Computed values

r2SCAN run on Pb4SnS4Se in Cm finished: volume = 26.9 Å³/atom
r2SCAN run on monoclinic Al3GaPAs3 in Cm, No. 8 finished: volume = 22.2 Å³/atom
r2SCAN run on rhombohedral MgCdS2 in R3m, No. 160 finished: volume = 24.0 Å³/atom
PET-OMat-S (machine-learned potential) run on tetragonal Zr4CoPt in P4/mcc, No. 124 finished: volume = 19.5 Å³/atom
BEEF-vdW run on monoclinic BaAgCuSeS in C2/m, No. 12 finished: volume = 24.4 Å³/atom
PET-OMAD-S (machine-learned potential) run on monoclinic Mg2Sb3As in Cm, No. 8 finished: volume = 26.2 Å³/atom
PET-OMat-S (machine-learned potential) run on monoclinic Y2CoGa2 in C2/m, No. 12 finished: volume = 20.5 Å³/atom
PET-OMAD-S (machine-learned potential) run on monoclinic Pb2GeTe3 in C2/m, No. 12 finished: volume = 30.9 Å³/atom
r2SCAN run on tetragonal La5Ag3 in P4/mmm, No. 123 finished: volume = 29.9 Å³/atom
r²SCAN+SOC run on Mg4In4Sn in I4/mmm finished: volume = 23.5 Å³/atom
EAM (force field) run on monoclinic CoCu3Ni in Cm, No. 8 finished: volume = 11.5 Å³/atom
PBEsol run on monoclinic Ni3Pd2Ag3 in C2, No. 5 finished: volume = 13.8 Å³/atom
r2SCAN run on orthorhombic Ta5Nb6Pd in Immm, No. 71 finished: volume = 17.7 Å³/atom
PET-OMat-S (machine-learned potential) run on tetragonal Ni2CuAl4 in I4/mmm, No. 139 finished: volume = 13.6 Å³/atom
r2SCAN run on LiAg3Lu4Te8 in P-3m1 finished: volume = 28.0 Å³/atom
r2SCAN run on Mn4RhCo3 in I4/mmm finished: volume = 12.1 Å³/atom
SevenNet-l3i5 (machine-learned potential) run on Sr2OSe in Cmcm finished: volume = 26.1 Å³/atom
PET-OMat-S (machine-learned potential) run on orthorhombic SrNi2Ga2 in Fddd, No. 70 finished: volume = 19.0 Å³/atom
r²SCAN-L run on Ca3PClI2 in P4/mmm finished: volume = 30.8 Å³/atom
PBEsol+D3 run on tetragonal Cd4HgSeTe4 in I-4, No. 82 finished: volume = 32.2 Å³/atom
r2SCAN run on tetragonal Ti3Mo2Rh in P4/mmm, No. 123 finished: volume = 15.4 Å³/atom
HISS run on ZrAgPdSn in F-43m finished: volume = 18.5 Å³/atom
r2SCAN run on rhombohedral Rh3Sn4 in R-3m, No. 166 finished: volume = 20.1 Å³/atom
PBEsol run on trigonal ditantalum carbide in P-31m, No. 162 finished: volume = 13.6 Å³/atom; vs experimental value: Ta2C (P-3m1): volume 13.77 Å³/atom (293 K, diffraction)